Calculated properties

Compound & Symmetry & Case & Theory & Result & lab value \\
\hline
NaCaYCdF$_8$ & Pmmm, #47 & - & DFT (r2SCAN) & net magnetic moment 0.00 μB/atom & - \\
anatase-type zirconia(101) & - & - & DFT (r2SCAN) & surface energy 0.97 J/m2 & ZrO2 (monoclinic, P21/c): mean surface energy 2.9 J/m² (surface enthalpy, hydrated surface, averaged over facets, calorimetry on nanoparticles) \\
BiSc$_{11}$W$_{12}$O$_{48}$ & P2/m, #10 & - & r²SCAN+U & net magnetic moment 0.00 μB/atom & - \\
Ag$_2$HgSiSe$_4$ & I-42m, #121 & - & DFT (r2SCAN) & formation energy -0.31 eV/atom & - \\
C$_4$H$_{10}$N$_2$S & P2$_1$/c, #14 & - & r²SCAN+rVV10 & volume 8.8 Å³/atom & volume 9.21 Å³/atom (100 K, diffraction) \\
Ni$_4$Ga$_3$Si & Im-3m, #229 & neutral missing nickel atom & DFT (r2SCAN) & change of the net moment by a vacancy 0.00 μB & - \\
Bi$_2$GeSe$_4$ & R-3m, #166 & - & r²SCAN+D4 & net magnetic moment 0.00 μB/atom & - \\
corundum-type Mg$_4$Nb$_2$O$_9$ & - & - & hybrid DFT (HSE06) & theoretical least direct gap 5.27 eV & - \\
Lu$_7$Ni$_2$Te$_2$(010) & Imm2, #44 & without spin polarization & DFT (PBEsol) & surface energy 0.96 J/m2 & - \\
KZr2Te6 & Amm2 & - & r²SCAN+rVV10 & bulk modulus 38 GPa & - \\
strontium zinc oxide(011) & Pnma, #62 & - & r²SCAN+rVV10 & surface energy 1.40 J/m2 & - \\
α-WB & I41/amd & - & DFT (PBEsol) & formation energy -0.43 eV/atom & formation enthalpy -63 kJ/mol (α, tetragonal Bg α-MoB-type, 298 K) \\
In27P26N & F-43m & - & r²SCAN+rVV10 & formation energy -0.33 eV/atom & - \\
SnGeO$_4$ & Cmmm, #65 & - & r²SCAN+rVV10 & shear modulus 118 GPa; Young's modulus 303 GPa & - \\
MgIn2GeN4 & I-42m & - & derived from HSE06, and from the study of doping limits (r²SCAN, against HSE06's band edges) & span between the two doping limits 1.83 eV & - \\
BiScS$_2$ & C2/c, #15 & - & r²SCAN+rVV10 & formation energy -1.44 eV/atom & - \\